DFT results

In6As5Sb [P-4m2], Zn substituting for In (site 3 of 3), 4.17% Zn; r²SCAN; unit cell dimension a 4.380 Å; c-axis lattice parameter 18.30 Å; average distance from the dopant site to its 4 nearest neighbors 2.499 Å; relative variation of the volume per atom -1.085 %
Y₃CBi [P6₃/mmc, No. 194]; HSE (remark: doubtful: it includes the strain energy of another functional's geometry); formation energy per atom -0.7 eV atom⁻¹
CsSrBi [P4/nmm, No. 129]; GGA-PBEsol (remark: without LO-TO splitting); highest phonon wavenumber at q = 0 (without LO–TO splitting) 126 cm⁻¹
HfZr₃C₂ [P-3m1, No. 164], N-on-C substitution (next to 6 Zr), sublattice concentration 1/12; r²SCAN; unit cell dimension a 6.622 Å; c-axis lattice parameter 5.397 Å; average distance from the dopant site to its 6 nearest neighbors 2.282 Å; relative variation of the volume per atom -0.560 %
Sb₄STe₅ [C2/m, No. 12], nanosheet, 2 ML; rVV10; calculated band gap E_g 0.3 eV
MgLaCuGa₂ [I-4m2, No. 119], Cd-on-Mg substitution, sublattice concentration 1/5; PET-OMat-S (machine-learned potential); substitution energy 0.0 eV
Mn₄Co₃Ni [I4/mmm, No. 139]; GGA-PBEsol; electronic density of states near the Fermi level (within about 0.2 eV) 0.867 states/eV per atom; spin polarization near E_F 62.51 %; Voigt–Reuss–Hill shear modulus 106.2 GPa; Hill-averaged Young's modulus 271.7 GPa; C11 361.6 GPa; C12 105.0 GPa
TaW₃Nb [Fmm2, No. 42]; r²SCAN; mean atomic volume 17 Å^3/atom
RuIr3S8 [R-3]; GGA-PBEsol; polycrystalline P-wave velocity 6.214 km s⁻¹; transverse acoustic velocity v_T in polycrystalline form 3.542 km s⁻¹; Debye temperature from elastic constants 475.3 K
Ba₂CaTeO₆, (110)-oriented film, ~12 Å thick, outermost O replaced by Se; HSE; calculated band gap E_g 1.4 eV
ZrPd₅Ag₂ [I4/mmm, No. 139]; EAM (force field) (remark: without LO-TO splitting); highest phonon wavenumber at q = 0 (without LO–TO splitting) 215 cm⁻¹
platinum ditelluride [P6₃mc, No. 186], nanosheet, 2 ML; SG4; calculated band gap E_g 0.0 eV [measured: PtTe2 (layered 1T, P-3m1): band gap = 0.5 eV (monolayer, scanning tunneling spectroscopy)]
BaIrAl₄ [Pmma, No. 51]; r²SCAN; mass density 5.594 g cm⁻³; average nearest-neighbor distance 2.672 Å; unit cell dimension a 7.977 Å; length of lattice vector b 4.164 Å; c-axis lattice parameter 7.819 Å; Al–neighbour distance averaged over the 2 closest atoms 2.567 Å
Sc₄GaC₂Sb [P-6m2, No. 187], neutral Sb-site vacancy, 32-atom cell, chemical potentials of the pure elements; PET-OMAD-S (machine-learned potential); formation energy 1.7 eV
SbVO4 [Cmc21]; MS0; mean atomic volume 13 Å^3/atom
LaPd₂Ga [R-3m, No. 166], (11-20)-oriented surface, film 4.4 angstroms in thickness; GGA-PBEsol; surface energy 1.2 J/m^2
Zr2TiGa2 [C2/m], Nb substituting for Ti, 1 in 7; GGA-PBEsol; electronic density of states near the Fermi level (within about 0.4 eV) 0.952 states/eV per atom
Y₂ZnSi [C2/m, No. 12]; r²SCAN; compression modulus 73 GPa
indium sulfide [Cm, No. 8], neutral In-site vacancy, 35 atoms per supercell; HSE; calculated occupied-unoccupied gap 1.022 eV; total spin moment per cell 1 μB; highest spin moment of any atom 0.413 μB
TlAuI₆ [C2/m, No. 12], (100)-oriented surface, film 21.6 angstroms in thickness; HLE16; calculated minimum direct energy gap 0.730 eV
BaPd₂Au₄ [I4/mmm, No. 139], (101)-oriented surface, film 12.9 angstroms in thickness; r²SCAN; average nearest-neighbor distance 2.786 Å; film thickness measured between the outermost atomic centers 11.27 Å; minimum atomic pair distance r_min 2.699 Å
B2 iron monoaluminide, Ti-on-Al substitution, sublattice concentration 1/16; v2-sregTM; electronic density of states near the Fermi level (within about 0.4 eV) 1.042 states/eV per atom; spin polarization near E_F -62.14 %; total spin moment per cell 9.648 μB; highest spin moment of any atom 0.979 μB
Ti12Sn3Pb [Imm2]; PET-MAD-S 1.6 (machine-learned potential); formation energy per atom -0.3 eV atom⁻¹
MgCd2Y4Ag [I4mm]; PET-MAD-S 1.6 (machine-learned potential); mean atomic volume 26 Å^3/atom
B-type lutetium oxide; HSE; calculated band gap E_g 5.7 eV [measured: Lu2O3 (Ia-3): band gap = 5.5 eV]
Ti4In3 [P63/m], (10-10) surface, 13.8 Å film; GGA-PBEsol; workfunction 3.7 eV
MnTe₂S₆ [C2/m, No. 12], nanosheet, 2 ML; HSEsol; highest spin moment of any atom 3.396 μB
Ra₂Si [Fm-3m, No. 225], (111)-oriented surface, film 9.3 angstroms in thickness; HSE12s; electronic density of states near the Fermi level (within about 0.2 eV) 0.530 states/eV per atom
In₄N₃P [P3m1, No. 156]; SG4; electronic density of states near the Fermi level (within about 0.4 eV) 0.085 states/eV per atom
CdZn5S4Te2 [P3m1], P substituting for S (site 4 of 4), 1 in 16; r2SCAN+SOC (remark: doubtful: it includes the strain energy of another functional's geometry); substitution energy 2.1 eV
L12 TiIr3 [Pm-3m]; optB88-vdW; electronic density of states near the Fermi level (within about 0.4 eV) 0.736 states/eV per atom
Fr2RbNbTe4 [I-42m], (100) surface, 18.4 Å film; HSE (remark: doubtful: the cells may differ in a second way, such as a distortion that only some of them made, so their differences needn't come from the stated change); surface energy 0.1 J/m^2